DFT results

According to PBEsol+DMFT, ScPtPdIn (space group F-43m, cubic) (-1.2% isotropic strain within the (111) plane) has a max. long-lived d moment (PM state) of 0.011 μ_B, a maximum instantaneous local moment of a d shell of 0.700 μ_B and a quasiparticle mass enhancement of 1.006. At the HSE06 level, NaInTiF6 (space group P312) shows a θ<sub>D</sub> from the mean sound velocity of 196.2 K. According to DD-RSH-CAM, Ag2 Be1 Ge1 Se1 Te3 (space group P1, no. 1) (+1.5% biaxial strain in the (001) plane) has a calculated E<sub>gap</sub> of 1.36 eV. At the MS2 level, MgTiGa<sub>2</sub> (space group P4/mmm, tetragonal) (under uniaxial strain of +1.6% in the [001] direction, other dimensions fixed) shows a DOS within ~0.2 eV of E<sub>F</sub> of 0.368 states/eV per atom, an average electron speed at the Fermi level of 5.443 10⁵ m/s, an E<sub>strained</sub> − E<sub>unstrained</sub> of 1.864 meV per atom and a uniaxial stress (+ tensile, − compressive) of 2.761 GPa. At the HLE16 level, Cs<sub>2</sub>TeCl<sub>4</sub>Br<sub>2</sub> (space group I4/mmm, tetragonal) shows a ⟨ε<sub>∞</sub>⟩ of 2.857, a long-wavelength refractive index n<sub>∞</sub> averaged over polarisation directions of 1.690 and a signed birefringence (n<sub>ε</sub> − n<sub>ω</sub>) of 0.091. According to r2SCAN, Rb<sub>2</sub>VCl<sub>3</sub>F (space group Immm, orthorhombic) (remark: not the ground state) has a mean atomic volume of 25.2 Å3/atom. According to r2SCAN, Cu3Au-type TiPt<sub>3</sub> (ε_[111] = +2%, uniaxial) has a mean atomic volume of 15.2 Å3/atom. Measurements on unstrained TiPt3 (Pm-3m) find a volume of 14.80 Å³/atom (diffraction). At the vdW-DF2 level, AgSnSb (space group F-43m, cubic) shows a mean atomic volume of 30.4 Å3/atom. At the LC-ωPBE level, zircon-type ZrSiO<sub>4</sub> (+3% isotropic strain within the (110) plane) shows a calculated E<sub>gap</sub> of 11.99 eV. As measured, unstrained ZrSiO4 (I41/amd) has a band gap of 7.1 eV (estimate from synchrotron-excited luminescence spectra). According to HSE12s+SOC, ScPd<sub>5</sub>As (space group P4/mmm, tetragonal) has a calculated E<sub>gap</sub> of 0.00 eV. According to EV93, LuZrTaO<sub>6</sub> (space group P4<sub>2</sub>nm, tetragonal) has a calculated minimum vertical band gap of 3.717 eV. According to PBEsol, In<sub>2</sub>Al<sub>3</sub>As<sub>4</sub>P (space group R3m, rhombohedral) (remark: doubtful) has a static dielectric constant ε<sub>0</sub> of 13.3.